Computed values

PBEsol gives Hf3ZrO8 (P-42m) (-1.2% biaxial strain in the (001) plane) a theoretical direct gap Eg,dir of 4.525 eV.

GW (G0W0@PBE) predicts that AlGaN2 (P3m1) has a theoretical direct gap Eg,dir of 4.306 eV.

When Si3N4 (Fd-3m) is measured, the band gap is 5.05 eV. r2SCANh predicts that beta-Si3N4 has a theoretical direct gap Eg,dir of 5.999 eV.

In experiments on CsYCdSe3 (Cmcm), the optical gap is 2.54 eV (for light along the 11.1 Å axis, at an unstated temperature, by optical absorption, on a single crystal). LDA predicts that CsYCdSe3 (Cmcm) (under +1.2% shear between [010] and [001]) has a theoretical direct gap Eg,dir of 2.112 eV.

HSE06@PBE gives SnHfO4 (I41/a) (lattice fixed to that of SnGeO4) a theoretical direct gap Eg,dir of 5.460 eV.

In the lab, Al0.5In0.5N (alloy, wurtzite, P63mc) shows an optical gap of 2.56 eV (film, sputtered on sapphire, degenerate n-type 10^20-10^21 cm-3, Burstein-Moss shifted). HSEsol gives InAlN2 (P3m1) (biaxially strained by +2% in the (0001) plane, cell otherwise fixed) a theoretical direct gap Eg,dir of 1.830 eV.

GW (G0W0@PBE) predicts that HfSSe (P3m1) (+2% uniaxial strain along [11-20], other dimensions held) has a theoretical direct gap Eg,dir of 2.424 eV.

Measurements on unstrained Sr2MgWO6 (I4/m) find an optical gap of 3.6 eV (at room temperature, from the onset of optical absorption). PBE0 gives double perovskite Sr2MgWO6 (I4/m) (biaxially strained by -3% in the (001) plane, cell otherwise fixed) a theoretical direct gap Eg,dir of 5.303 eV.

HSEsol predicts that a free-standing 2D crystal of Hf2ZrTiS8 has a theoretical direct gap Eg,dir of 1.472 eV.

PBEsol predicts that AuBiNb2O6 (Pmm2) (lattice fixed to that of AuBiV2O6) has a theoretical direct gap Eg,dir of 0.616 eV.

When unstrained InGaO3 (β-Ga2O3 type, C2/m) is measured, the band gap is 3.3 eV (approximate). PBEsol gives InGaO3 (R3c) (+2% biaxial strain in the (10-10) plane, other dimensions held) a theoretical direct gap Eg,dir of 1.433 eV.

HSE06 predicts that HgZnAsI (P3m1) (lattice fixed to that of CdZnAsI) has a theoretical direct gap Eg,dir of 0.555 eV.

PBE0@PBE gives Na3YBr6 (Fm-3m) (at p = 6 GPa) a theoretical direct gap Eg,dir of 4.942 eV.

r2SCANh gives ZnHg2STe2 (P3m1) (remark: doubtful: the run may have ended in a false, metastable or unconverged electronic or spin state) a theoretical direct gap Eg,dir of 0.262 eV.

HSE06@PBE gives BeBrCl (Pbam) (uniaxial [001] strain of -3%) a theoretical direct gap Eg,dir of 7.145 eV.

LDA gives Cs2LiGaH4F2 (C2/m) (under uniaxial strain of +2% in the [001] direction, other dimensions fixed) a theoretical direct gap Eg,dir of 2.287 eV.